{"compound": "Bi3AlO6", "space_group": "R3", "method": "WC", "calculated min. direct gap [eV]": 2.475}
{"compound": "cubic distrontium silicide", "space_group": "Fm-3m, no. 225", "method": "GW (G0W0@PBEsol)", "calculated min. direct gap [eV]": 0.823}
{"compound": "Ba2InSbTe5", "space_group": "Cmc2_1, no. 36", "method": "DFT-LDA", "calculated min. direct gap [eV]": 0.750}
{"compound": "SrCaGaTaO6", "space_group": "I-4, no. 82", "system": "+1.2% biaxial strain in the (001) plane", "method": "PBE0@PBE", "calculated min. direct gap [eV]": 6.794}
{"compound": "Ge7Si", "space_group": "P3m1, no. 156", "method": "DFT (PBEsol)", "remark": "doubtful: the gap is so narrow that the bands may be crossed or inverted", "calculated min. direct gap [eV]": 0.060}
{"compound": "In3GaP4", "space_group": "P-43m, no. 215", "observed": "In0.75Ga0.25P (P63mc): band gap = 1.6 eV (nanostructure, 10 K, photoluminescence assigned to band-to-band emission)", "method": "GW (G0W0@PBEsol)", "calculated min. direct gap [eV]": 1.345}
{"compound": "Sc2ZnO4", "space_group": "R3m, no. 160", "method": "DFT (PBEsol)", "calculated min. direct gap [eV]": 2.941}
{"compound": "SrSnTi2O6", "space_group": "Fm-3m, no. 225", "method": "HSE06 hybrid DFT", "calculated min. direct gap [eV]": 3.031}
{"compound": "BaAl2ZrO6", "space_group": "R32, no. 155", "method": "PBE0", "calculated min. direct gap [eV]": 5.330}
{"compound": "wurtzite AlN", "space_group": "P63mc", "system": "-1.5% uniaxial strain along [11-20]", "observed": "unstrained AlN (hexagonal, P63mc): band gap = 6.0 eV", "method": "HSE06 hybrid DFT", "calculated min. direct gap [eV]": 5.670}
{"compound": "TaNb2VO10", "space_group": "Pm, no. 6", "system": "+2.4% uniaxial strain along [010], other dimensions held", "method": "HSE06 hybrid DFT", "calculated min. direct gap [eV]": 2.954}
{"compound": "Cd2HgTe3", "space_group": "Imm2, no. 44", "method": "HSE06@PBE", "calculated min. direct gap [eV]": 0.713}
{"compound": "zinc silicon nitride (ZnSiN2)", "space_group": "R3m, no. 160", "method": "GW (G0W0@PBE)", "calculated min. direct gap [eV]": 1.812}
{"compound": "Sc3AlN4", "space_group": "Cmmm, no. 65", "system": "-0.8% biaxial strain in the (001) plane", "method": "HSEsol", "calculated min. direct gap [eV]": 1.148}
{"compound": "In2Sb2SeTe5", "space_group": "R3m, no. 160", "system": "on the lattice of Bi2Sb2SeTe5", "method": "optB88-vdW", "remark": "doubtful: the gap is so narrow that the bands may be crossed or inverted", "calculated min. direct gap [eV]": 0.421}
{"compound": "In5P2As3", "space_group": "Imm2, no. 44", "system": "-1% biaxial strain in the (010) plane", "observed": "In5P2As3 (alloy, F-43m): band gap = 0.79 eV (film, 77 K, photoluminescence)", "method": "PBEsol0", "calculated min. direct gap [eV]": 0.969}
{"compound": "InGaP2", "space_group": "P3m1", "system": "+2.4% biaxial strain in the (0001) plane", "observed": "unstrained InGaP2 (alloy, F-43m): band gap = 1.9 eV (295 K)", "method": "DFT (PBEsol)", "calculated min. direct gap [eV]": 0.434}
{"compound": "Ga3PAs2", "space_group": "P3m1", "method": "DFT-LDA", "calculated min. direct gap [eV]": 0.626}
{"compound": "CaI2", "space_group": "P42/mnm", "method": "GW (G0W0@LDA)", "calculated min. direct gap [eV]": 5.597}
{"compound": "LaAgO2", "space_group": "P63/mmc", "system": "at 5 GPa", "method": "BLYP", "calculated min. direct gap [eV]": 3.090}
{"compound": "MoWS4", "space_group": "P-6m2", "system": "+1% biaxial strain in the (0001) plane", "observed": "unstrained MoWS4 (alloy, P63/mmc): smallest direct gap = 1.85 eV (photoluminescence)", "method": "PBE0@PBE", "calculated min. direct gap [eV]": 2.794}
{"compound": "In3AlP4", "space_group": "Pm", "system": "on the lattice of In3AlAs4", "observed": "In3AlP4 (alloy, P63mc): band gap = 2.05 eV (nanostructure, 300 K, cathodoluminescence)", "method": "HSE06@PBE", "calculated min. direct gap [eV]": 1.204}
{"compound": "YScAlN3", "space_group": "Cm, no. 8", "system": "+2% uniaxial strain along [010]", "method": "HSE06 hybrid DFT", "calculated min. direct gap [eV]": 2.016}
{"compound": "PbLaAlO4", "space_group": "I4mm, no. 107", "method": "r²SCAN+rVV10", "calculated min. direct gap [eV]": 2.768}